## iron(II,III) oxide [No. 227], (110) biaxial strain, ε = +1.6%
TPSS results
remark: not the ground state
average DOS within approximately ±0.4 eV of the Fermi level: 0.688 states/eV per atom
spin polarization ratio near the Fermi energy: -95.82 %
highest spin magnetic moment among all atomic sites: 3.504 Bohr magnetons
measured: unstrained Fe3O4 (Fd-3m): ordered moment 4 μB (powder, for Fe, 298 K, A (tetrahedral) site, room temperature uncertain)

## bismuth [No. 129]
PBE results
crystal density: 9.867 g/cc
average nearest-neighbor distance ⟨dNN⟩: 3.267 Å
cell parameter a: 4.640 Å
unit-cell parameter c: 3.267 Å
shortest interatomic distance involving Bi: 3.267 Å
measured: Bi (R-3m): density 9.808 g/cm³ (298 K)

## Pt2VS6 [No. 12]
PBE+D3(BJ) results
average DOS within approximately ±0.2 eV of the Fermi level: 0.436 states/eV per atom
spin polarization ratio near the Fermi energy: 74.93 %
highest spin magnetic moment among all atomic sites: 1.213 Bohr magnetons

## In3P2Sb [No. 156]
PBEsol results
GH: 25.71 GPa
modulus of elasticity (Hill average): 66.84 GPa
c11: 91.94 GPa
c12: 40.32 GPa
c13: 31.30 GPa
c33: 111.2 GPa

## ordered In0.5Ga0.5Se, free-standing 2D crystal, +0.75% in-plane biaxial strain
PBEsol results
lowest optical phonon frequency at Γ (imaginary shown as negative): 44.35 cm-1

## magnesium orthostannate [No. 55]
PBEsol results
calculated minimum direct band gap: 2.893 eV

## GeSi2O6 [No. 5], (001) biaxial strain, ε = +1.6%
PBE results
largest Ge–ligand distance in the first coordination shell: 1.755 Å
relative change in the (001) interplanar spacing: -0.622 %

## PtSn2S6 [No. 164]
PBE+D3(BJ) results
cell parameter a: 3.632 Å
unit-cell parameter c: 16.38 Å
crystal density: 5.546 g/cc
average nearest-neighbor distance ⟨dNN⟩: 2.517 Å

## PbSnBr4 [R-3m]
LDA (VWN) results
me*: 0.40 mₑ

## NbHfCN [No. 123]
PBEsol results
formation energy from the elements: -1.28 eV atom⁻¹

## Bi3SbTe6 [No. 160], (0001) biaxial strain, ε = -0.8%
PBE+D3 results
remark: doubtful: the gap is so narrow that the bands may be inverted
hole effective mass (harmonic mean over directions): 0.063 mₑ

## Ca2OF2 [Cmmm], on the lattice of Sr2OF2
PBE results
me*: 0.55 mₑ

## PbCo2ZrO6 [P4/mmm]
WC results
average DOS within approximately ±0.2 eV of the Fermi level: 0.428 states/eV per atom

## Ni2CoFe [No. 8]
MEAM (force field) results
remark: without LO-TO splitting
highest Γ-point phonon frequency: 308 cm-1

## NaBe2BO3F2 [R32]
PBE results
remark: without LO-TO splitting
highest Γ-point phonon frequency: 1286 cm-1

## rhombohedral barium titanate
PBE results
cell parameter a: 5.748 Å
unit-cell parameter c: 7.097 Å
crystal density: 5.720 g/cc
average nearest-neighbor distance ⟨dNN⟩: 2.058 Å
shortest Ba–neighbor distance in the first coordination shell: 2.800 Å
largest Ba–ligand distance in the first coordination shell: 2.983 Å
measured: a = 5.657, c = 6.957 Å (diffraction); BaTiO3 (perovskite, P4mm): density 6.02 g/cm³